Computed values

rock-salt GeTe was studied in r2SCAN+rVV10, where its V/N equals 26.4 Å3/atom. In experiments on it, the volume is 27.16 Å³/atom (diffraction). Fe1 Pd1 [R-3m] was studied in EAM (force field) (remark: without LO-TO splitting), where its highest optical phonon frequency at Γ equals 245 cm⁻¹. Within PBEsol, CsCl-type AlPd is found to have an isotropic shear modulus μ (Hill approximation) of 55.85 GPa, a Young's modulus (Voigt–Reuss–Hill average) of 151.1 GPa, a second-order elastic constant C11 of 208.1 GPa, a second-order elastic constant C12 of 152.4 GPa, a second-order elastic constant C44 of 88.72 GPa and a Poisson's ratio (Voigt–Reuss–Hill average) of 0.353. rutile-type ZrO2 [P42/mnm] was studied in SevenNet-l3i5 (machine-learned potential), where its relative total energy (P42/nmc phase taken as zero) equals 14.60 meV/atom. Within PBEsol, B2 N1 P1 [P3m1] (+3% uniaxial strain along [0001]) is found to have a lowest optical phonon frequency at Γ (imaginary shown as negative) of 278.8 cm⁻¹. Ga2Al4NAs5 [P3m1] (on the lattice of Ga2Al4NP5) was studied in PBEsol, where its calculated band gap Eg equals 0.00 eV. ordered GaP₀.₃₇₅As₀.₆₂₅ [P2] was studied in r2SCAN, where its hole conductivity effective mass (directional harmonic mean) equals 0.164 m_e. SnSi3C4 [P-43m] (+0.8% uniaxial strain along [111]) was studied in PBEsol, where its hole conductivity effective mass (directional harmonic mean) equals 0.612 m_e, its total energy per atom referenced to zero strain equals 0.981 meV/atom and its uniaxial tensile stress (negative in compression) equals 3.345 GPa. Within PBEsol, ordered CuGa₀.₅Al₀.₅O₂ [P-3m1] (+1.2% biaxial strain in the (0001) plane) is found to have a static relative permittivity of 10.0. MgCdZn2O4 [Pm] (+1.2% uniaxial strain along [010]) was studied in PET-OMAD-S (machine-learned potential), where its V/N equals 12.9 Å3/atom. Within r2SCAN+D3(BJ), a two-dimensional crystal of Nb1 Pt2 S3 Se3 is found to have an electronic density of states at the Fermi level N(EF) of 0.380 states/eV per atom. Hf1 Ru3 [Pm-3m] was studied in PBE (remark: doubtful), where its total magnetic moment per atom equals 0.00 Bohr magnetons per atom. Cr1 Cu1 S2 [R3m] was studied in LDA, where its lowest optical phonon frequency at Γ (imaginary shown as negative) equals 97.28 cm⁻¹. In [R-3m] was studied in LDA, where its V/N equals 24.8 Å3/atom. Experimentally, In (I4/mmm) has a volume of 26.14 Å³/atom (diffraction). Hf1 O8 Si1 Sn2 [Pmmm] was studied in SevenNet-0 (machine-learned potential), where its lowest optical phonon frequency at Γ (imaginary shown as negative) equals -42.02 cm⁻¹. Within PBEsol, alpha-Li₃N (+3% biaxial strain in the (10-10) plane) is found to have a total energy per atom referenced to zero strain of 6.896 meV/atom and a mean in-plane stress σ∥ (positive = tensile) of 3.673 GPa.